TiMo$_{2}$N$_{3}$ [P$\bar{3}$m1], at 1.5 GPa
functional: PBEsol
lattice parameter a: 2.950 Å
unit cell dimension c: 7.656 Å
D$_{calc}$: 8.107 g/cm^3
mean NN distance: 2.107 Å

Sn$_{8}$AuSb [C222], +0.75% isotropic strain within the (001) plane
functional: r²SCAN
lattice parameter a: 6.560 Å
lattice parameter b: 12.68 Å
unit cell dimension c: 6.680 Å
D$_{calc}$: 7.581 g/cm^3
mean NN distance: 2.938 Å
shortest Au nearest-neighbour distance: 2.877 Å

tantalum(V) oxide (Ta$_{2}$O$_{5}$) [Cmmm]
functional: PBE
lattice parameter a: 3.871 Å
lattice parameter b: 13.15 Å
unit cell dimension c: 3.891 Å
D$_{calc}$: 7.410 g/cm^3
mean NN distance: 1.949 Å
shortest Ta nearest-neighbour distance: 1.915 Å
lab value: Ta2O5 (phase not stated): density 8.2 g/cm³ (given as specific gravity)

ordered AlP$_{0.5}$As$_{0.5}$ [R3m], +1.2% isotropic strain within the (0001) plane
functional: PBE
lattice parameter a: 4.019 Å
unit cell dimension c: 19.35 Å
D$_{calc}$: 2.942 g/cm^3
mean NN distance: 2.420 Å
shortest As nearest-neighbour distance: 2.470 Å
longest As–X distance (X = first-shell neighbor): 2.480 Å

Sn$_{2}$Fe$_{3}$La [P6/mmm], +1.6% isotropic strain within the (0001) plane
functional: PBE
lattice parameter a: 5.736 Å
unit cell dimension c: 4.203 Å
D$_{calc}$: 7.541 g/cm^3
mean NN distance: 2.781 Å
shortest Sn nearest-neighbour distance: 2.675 Å
longest Sn–X distance (X = first-shell neighbor): 2.675 Å

MnFeNi6 [P4/mmm], +1.5% biaxial strain in the (001) plane
functional: PBE
lattice parameter a: 3.612 Å
unit cell dimension c: 6.988 Å
D$_{calc}$: 8.430 g/cm^3
mean NN distance: 2.502 Å
shortest Ni nearest-neighbour distance: 2.491 Å
longest Ni–X distance (X = first-shell neighbor): 2.554 Å

ordered MoSe$_{1.5}$Te$_{0.5}$ [P3m1], -1% [11$\bar{2}$0] uniaxial strain
functional: PBE+D3(BJ)
lattice parameter a: 3.328 Å
unit cell dimension c: 12.99 Å
D$_{calc}$: 7.462 g/cm^3
mean NN distance: 2.556 Å
shortest Te nearest-neighbour distance: 2.699 Å
longest Te–X distance (X = first-shell neighbor): 2.706 Å

FeCoNi [P3m1], +1% uniaxial strain along [0001]
functional: PBEsol
lattice parameter a: 2.452 Å
unit cell dimension c: 6.158 Å
D$_{calc}$: 8.986 g/cm^3
mean NN distance: 2.452 Å
shortest Co nearest-neighbour distance: 2.452 Å
longest Co–X distance (X = first-shell neighbor): 2.513 Å

EuNi2As2 [I4/mmm], biaxial ε∥ = +1.6%, (001) plane
functional: PBE
lattice parameter a: 4.175 Å
unit cell dimension c: 9.976 Å
D$_{calc}$: 8.007 g/cm^3
mean NN distance: 2.556 Å
shortest As nearest-neighbour distance: 2.384 Å
longest As–X distance (X = first-shell neighbor): 2.384 Å
lab value: unstrained EuNi2As2 (tetragonal ThCr2Si2-type, I4/mmm): a = 4.114, c = 10.091 Å (single crystal, 300 K, diffraction)

barium indium niobate (Ba$_{2}$InNbO$_{6}$) [P4/mmm]
functional: PBEsol
lattice parameter a: 4.121 Å
unit cell dimension c: 8.384 Å
D$_{calc}$: 6.745 g/cm^3
mean NN distance: 2.174 Å
shortest Ba nearest-neighbour distance: 2.831 Å
longest Ba–X distance (X = first-shell neighbor): 3.051 Å

ordered MgSn$_{0.5}$Ge$_{0.5}$O$_{3}$ [Cm]
functional: PBEsol
lattice parameter a: 12.80 Å
lattice parameter b: 3.148 Å
unit cell dimension c: 5.994 Å
D$_{calc}$: 4.718 g/cm^3
mean NN distance: 1.872 Å
conventional unit cell angle β: 101.8 deg

MnCrTb$_{2}$O$_{6}$ [P2$_{1}$/c]
functional: PBE+U
lattice parameter a: 5.370 Å
lattice parameter b: 5.750 Å
unit cell dimension c: 9.175 Å
conventional unit cell angle β: 125.2 deg

ordered As$_{2}$S$_{1.5}$Se$_{1.5}$ [Cm], -0.75% isotropic strain within the (100) plane
functional: PBE+D3(BJ)
lattice parameter a: 13.12 Å
lattice parameter b: 3.635 Å
unit cell dimension c: 9.041 Å
D$_{calc}$: 4.899 g/cm^3
mean NN distance: 2.453 Å
shortest As nearest-neighbour distance: 2.304 Å
lab value: unstrained As2S1.5Se1.5 (amorphous): density 3.92 g/cm³

BiPbZn$_{2}$ [Pm]
functional: PBE
lattice parameter a: 4.329 Å
lattice parameter b: 4.237 Å
unit cell dimension c: 5.721 Å
D$_{calc}$: 9.289 g/cm^3
mean NN distance: 2.834 Å
conventional unit cell angle β: 111.3 deg

CaF2-type cobalt disilicide, +1.2% [111] uniaxial strain
functional: PBEsol
lattice parameter a: 5.322 Å
D$_{calc}$: 5.071 g/cm^3
mean NN distance: 2.301 Å
shortest Co nearest-neighbour distance: 2.301 Å
longest Co–X distance (X = first-shell neighbor): 2.315 Å
mean strain normal to the load axis: -0.325 %
lab value: unstrained CoSi2 (cubic, Fm-3m): density 4.95 g/cm³; unstrained CoSi2 (fluorite, Fm-3m): a = 5.36 Å (298 K)

elemental manganese (Mn) [Fm$\bar{3}$m], at 6 GPa
functional: PBE
remark: doubtful
lattice parameter a: 3.485 Å
D$_{calc}$: 8.623 g/cm^3
mean NN distance: 2.464 Å
shortest Mn nearest-neighbour distance: 2.464 Å
longest Mn–X distance (X = first-shell neighbor): 2.464 Å
volume change: -1.996 %
lab value: Mn (cubic) at ambient pressure: density 7.42 g/cm³ (298 K)

VPt2Se4Te2 [P-3m1], +1% biaxial strain in the (0001) plane
functional: PBE+D3(BJ)
lattice parameter a: 3.848 Å
unit cell dimension c: 15.28 Å
D$_{calc}$: 8.580 g/cm^3
mean NN distance: 2.589 Å
shortest Te nearest-neighbour distance: 2.624 Å
longest Te–X distance (X = first-shell neighbor): 2.624 Å

InGa$_{2}$BAs$_{4}$ [Pm]
functional: r²SCAN
lattice parameter a: 6.521 Å
lattice parameter b: 3.900 Å
unit cell dimension c: 6.814 Å
D$_{calc}$: 5.412 g/cm^3
mean NN distance: 2.300 Å
conventional unit cell angle β: 90.17 deg

MnAuCs$_{2}$Cl$_{6}$ [P$\bar{3}$m1]
functional: PBE
lattice parameter a: 7.406 Å
unit cell dimension c: 6.374 Å
D$_{calc}$: 4.005 g/cm^3
mean NN distance: 2.757 Å
shortest Au nearest-neighbour distance: 2.679 Å
longest Au–X distance (X = first-shell neighbor): 2.679 Å

ordered MoS$_{0.5}$SeTe$_{0.5}$ [P3m1], at 8 GPa
functional: PBE+D3(BJ)
lattice parameter a: 3.217 Å
unit cell dimension c: 12.13 Å
D$_{calc}$: 7.781 g/cm^3
mean NN distance: 2.492 Å
shortest Te nearest-neighbour distance: 2.671 Å
longest Te–X distance (X = first-shell neighbor): 2.671 Å

wurtzite GaAs [P63mc], +1.2% uniaxial strain along [11-20]
functional: PBE
lattice parameter a: 4.067 Å
unit cell dimension c: 6.687 Å
D$_{calc}$: 4.975 g/cm^3
mean NN distance: 2.495 Å
shortest Ga nearest-neighbour distance: 2.495 Å
longest Ga–X distance (X = first-shell neighbor): 2.507 Å
lab value: unstrained GaAs (F-43m): density 5.32 g/cm³ (semi-insulating); unstrained GaAs (P63mc): a = 3.989, c = 6.564 Å (powder)

Sr3MnSnO6 [R-3c]
functional: PBE+U
lattice parameter a: 9.963 Å
unit cell dimension c: 11.48 Å

RhCu2Al6 [C2/m], at 10 GPa
functional: r²SCAN
lattice parameter a: 7.923 Å
lattice parameter b: 5.729 Å
unit cell dimension c: 6.383 Å
D$_{calc}$: 4.812 g/cm^3
mean NN distance: 2.426 Å
shortest Rh nearest-neighbour distance: 2.444 Å

Co3Ni2Si10 [C2/m]
functional: PBE
lattice parameter a: 12.62 Å
lattice parameter b: 3.799 Å
unit cell dimension c: 9.304 Å
D$_{calc}$: 4.919 g/cm^3
mean NN distance: 2.312 Å
conventional unit cell angle β: 119.5 deg